Calculated properties

When Hg2Ni3TeO8 in C2/m, #12 is calculated with r2SCAN+U, the ρ is 7.07 g/cm3 and the E_compound − E_competing phases is 27 meV per atom.

We ran r2SCAN+rVV10 on CsRb4SnP3 in P21/c, #14 and found that its r2SCAN-BTE phonon thermal conductivity at room temperature, maximised over all directions is 0.52 W/(m K).

We ran r2SCAN on TaNiGa in Cmcm, #63 and found that its ρ is 12.46 g/cm3, its E_compound − E_competing phases is 9 meV per atom and its DOS(EF) is 0.65 per eV per atom.

When LiTiO2 in Fd-3m, #227 is calculated with r2SCAN, for the best-conducting or the mean polarisation (remark: above a zero of ε1 at 0.38 eV that is too damped to count), the lowest plasmon energy ħω_p (highest-conductivity or averaged polarization) is 2.16 eV.

As measured, BaNb2O6 (C2221) has a band gap of 3.84 eV (powder, diffuse reflectance). We ran HSE06 on BaNb2O6 in R3m and found that its calculated band gap is 3.46 eV.

We ran r2SCAN on Si16C15N in I-43m, #217 and found that its shear modulus is 187 GPa and its elastic modulus is 441 GPa.

When Sr4Sb2Se in Pbam, #55 is calculated with r2SCAN+rVV10, the incompressibility is 34 GPa.

We ran PBEsol on ScMoC2 in P63/mmc, #194 and found that its mean atomic volume is 10.8 A^3/atom.

When MgSb2O in Pmna, #53 is calculated with r2SCAN, the ρ is 5.77 g/cm3, the E_compound − E_competing phases is 154 meV per atom, the cohesive energy is 3.74 eV per atom and the DOS(EF) is 0.07 per eV per atom.

We ran r2SCAN on LiPd4O5 in P42/m, #84 and found that its calculated band gap is 0.16 eV.

We ran HSE06 with spin-orbit coupling on Ga4Sb3As in P-43m and found that its difference between the direct and fundamental band gaps (HSE06+SOC) is 0.24 eV and its SOC-induced band gap narrowing (HSE06) is 0.22 eV.

We ran r2SCAN+rVV10 on AlIrSe3 in R3m (temperature: 300) and found that its c-axis κ_lat at room temperature from first-principles Boltzmann transport (r²SCAN) is 2.68 W/(m K).

When SrHfV2O8 in P-1, #2 is calculated with r2SCAN+U, the E_form is -2.97 eV per atom.

We ran r2SCAN+U on brannerite-type MgV2O6 in C2/m and found that its shear modulus is 39.9 GPa and its elastic modulus is 98.1 GPa.

When Hf5Mo3O in P4/mmm is calculated with PBEsol, the shear modulus is 50 GPa and the elastic modulus is 137 GPa.

When RbLuF4 in Cmcm, #63 is calculated with r2SCAN, the ρ is 4.65 g/cm3, the E_compound − E_competing phases is 51 meV per atom and the cohesive energy is 5.34 eV per atom.

We ran r2SCAN on Ti4NbN4 in I4/m, #87 and found that its ρ is 5.89 g/cm3, its E_compound − E_competing phases is 31 meV per atom, its cohesive energy is 6.63 eV per atom and its DOS(EF) is 0.43 per eV per atom.

When Mg3TeO6 in R-3, #148 is calculated with G₀W₀@r2SCAN, before the exciton, the one-shot GW bandgap before subtracting the exciton binding energy is 6.34 eV.

We ran r2SCAN on NaY2S3 in P63/mmc, #194 and found that its current spin polarisation (positive for majority spin) is 0.00 %, its minimum plasma energy ħω_p over all directions is 0.96 eV, its ωp (maximum over directions) is 3.93 eV, its ρ × λ is 29.5 10⁻¹⁶ Ω m², its best-axis ρλ product is 20.3 10⁻¹⁶ Ω m² and its ρ × λ (worst-case axis) is 336.7 10⁻¹⁶ Ω m².

When Cs3As6P in P41, #76 is calculated with r2SCAN+rVV10, the calculated band gap is 2.06 eV.

We ran r2SCAN on the (101) LiY2Mg2AlB12 surface in Pnma, #62 and found that its workfunction is 3.69 eV.

When CoZnGa2 in P42/mnm, #136 is calculated with r2SCAN, the shear modulus is 66 GPa and the elastic modulus is 165 GPa.

As measured, PbTiO3 (P4mm) has an ionisation energy of 6.9 eV (valence band maximum relative to vacuum). We ran r2SCAN on the (111) PbTiO3 surface in Cmcm, #63 and found that its ionization energy is 6.12 eV.

When Mg3NbN3F in Pmmm is calculated with r2SCAN, the net magnetic moment μ is 0.00 Bohr magnetons per atom.

We ran r2SCAN on MgIn in Fd-3m and found that its incompressibility is 46 GPa.

When C-type Tm2O3 (wavelength: 213, thickness: 1200, diameter: 40, bias: 3, gap: HSE06, bands: semilocal) is calculated with AMSET (on r2SCAN's bands), the electron mobility in the photodiode is 112.2 cm2/V·s and the μp in the photodiode is 16.4 cm2/V·s.

As measured, V3B2 (P4/mbm) has a density of 5.787 g/cm³ (X-ray density). We ran r2SCAN on V3B2 in P4/mbm and found that its ρ is 5.93 g/cm3, its E_compound − E_competing phases is -61 meV per atom, its cohesive energy is 6.08 eV per atom and its DOS(EF) is 0.31 per eV per atom.

When Tl2Zn3S4 in Ibam is calculated with r2SCAN, the mean atomic volume is 23.0 A^3/atom.

We ran r2SCAN+rVV10 on LiIn2PTe2 in I-4m2, #119 and found that its ρ is 4.85 g/cm3, its E_compound − E_competing phases is 20 meV per atom and its cohesive energy is 3.17 eV per atom.

When AgAuO3 in C2, #5 is calculated with G₀W₀@r2SCAN, the G0W0 electron lifetime at 15 eV above the CBM is 0.94 fs.

When SrBe11As2P6 in I-4m2 is calculated with r2SCAN+rVV10, the net magnetic moment μ is 0.00 Bohr magnetons per atom.

We ran HSE06 on BaFe2N2 in Cmmm, #65 and found that its calculated band gap is 0.26 eV.